First-principles data

MnFe3Pt3Ni (Pmm2); SevenNet-0 (machine-learned potential) (remark: without LO-TO splitting); highest zone-center phonon 186 cm-1
LiFeO2 (I41/amd); WC (remark: doubtful: it includes the strain energy of another functional's geometry); formation energy -1.55 eV/atom [lab value: LiFeO2 (alloy, Fm-3m): formation enthalpy = -750.7 kJ/mol, or -1.945 eV/atom (solution calorimetry)]